DFT results

Experimentally, unstrained Li2O (Fm-3m) has a static permittivity of 6 (at 7-15 GHz, before irradiation, microwave cavity perturbation). r2SCAN+D3(BJ)-ATM predicts that Li2O (space group #62) ((001)-plane biaxial strain: -1.2%) has a static relative permittivity of 11.4.
HSE06 predicts that NaGaGe (space group P63/mmc) has a volume per atom of 23.9 Å3/atom.
HSE06 predicts that Sn2AuCu2 (space group #156) (at 3 GPa) has a volume per atom of 18.2 Å3/atom.
PBEsol predicts that GaMgLi2 (space group #225) has a ρ(300 K) of 10.7 μΩ-cm.
DD-RSH-CAM predicts that HgZn4S5 (space group #160) has a computed bandgap energy of 2.39 eV.
HSEsol predicts that SiGe4C (space group #156) has a K0 of 99 GPa.
HSE06 predicts that Cu4Zn2Pt (space group #139) has a computed bandgap energy of 0.00 eV.
B3PW91 gives In2B2AsP3 (space group #6) a computed bandgap energy of 1.10 eV.
PBEsol predicts that ZrTi2TaN4 (space group R3m) has a K0 of 300 GPa.
AM05 gives YRh4CuGa2 (space group P4/mmm) a computed bandgap energy of 0.00 eV.
r2SCAN-L gives TaNbCN (space group Pmm2) (on the lattice of TaWCN) a computed bandgap energy of 0.00 eV.
PBEsol+D3 predicts that B2AsSb (space group #160) ((0001)-plane biaxial strain: +1.6%) has a computed bandgap energy of 0.69 eV.
In experiments on unstrained V2O5 (P21/m), the highest zone-centre phonon is 1017 cm⁻¹ (powder, Raman spectroscopy). r2SCAN+D3(BJ) predicts that beta-V2O5 ((001)-plane biaxial strain: +1.2%) (remark: without LO-TO splitting) has a maximum zone-center phonon frequency (no LO-TO splitting) of 1100 cm^-1.
PBEsol predicts that TiGaSi (space group Cmcm) (+2.4% biaxial strain in the (001) plane) has a lowest q = 0 optical phonon frequency ν_opt (minus sign if imaginary) of 100.8 cm^-1.
PBEsol predicts that Au2BaP4 (space group #139) has a formation energy per atom of -0.42 eV/atom.
WC predicts that Zn2Ge (space group #225) (keeping the Zn2Si lattice) has a computed bandgap energy of 0.00 eV.